B1 ZrC, +1.5% (001) biaxial strain / PBEsol / cell volume per atom: 13.0 Å3/atom [experimental value: unstrained ZrC (Fm-3m): volume = 12.98 Å³/atom (298 K, diffraction)]
BaMg2BiAs in C2/m / LDA / cell volume per atom: 28.9 Å3/atom
MgZnSe2 in P3m1 / PBEsol / cell volume per atom: 24.3 Å3/atom
HfZrC2 in P4/mmm / revPBE / cell volume per atom: 12.9 Å3/atom
Au2InSn in P-6m2 / LDA / cell volume per atom: 21.5 Å3/atom
Ir2CS in P63/mmc / PBEsol / cell volume per atom: 12.6 Å3/atom
CaMg2As2 in P-3m1 / r2SCAN / cell volume per atom: 23.3 Å3/atom [experimental value: volume = 23.26 Å³/atom (diffraction)]
alpha-GeTe in R3m / PBEsol / cell volume per atom: 26.2 Å3/atom [experimental value: GeTe (Fm-3m): volume = 27.27 Å³/atom (diffraction)]
zinc-blende CdSe in F-43m, at 3 GPa / Stillinger-Weber (force field) / cell volume per atom: 26.3 Å3/atom [experimental value: CdSe (P63mc) at ambient pressure: volume = 28.05 Å³/atom (diffraction)]
NaCl-type LaSb / RPBE / cell volume per atom: 36.2 Å3/atom [experimental value: volume = 34.17 Å³/atom (diffraction)]
Cd3HgS4 in P-43m / PBEsol / cell volume per atom: 25.0 Å3/atom
B2 TiOs in Pm-3m / PBEsol / cell volume per atom: 14.3 Å3/atom [experimental value: volume = 14.61 Å³/atom (diffraction)]
AlB2-type ScB2 / r2SCAN / cell volume per atom: 10.1 Å3/atom [experimental value: volume = 10.08 Å³/atom (diffraction)]
PdS in P42/mmc / PET-OMAD-S (machine-learned potential) / cell volume per atom: 18.3 Å3/atom [experimental value: PdS (P42/m): volume = 17.07 Å³/atom (diffraction)]
Cu2AgSn in P-6m2 / r2SCAN / cell volume per atom: 17.7 Å3/atom
TaMo3 in Fm-3m / LDA / cell volume per atom: 15.4 Å3/atom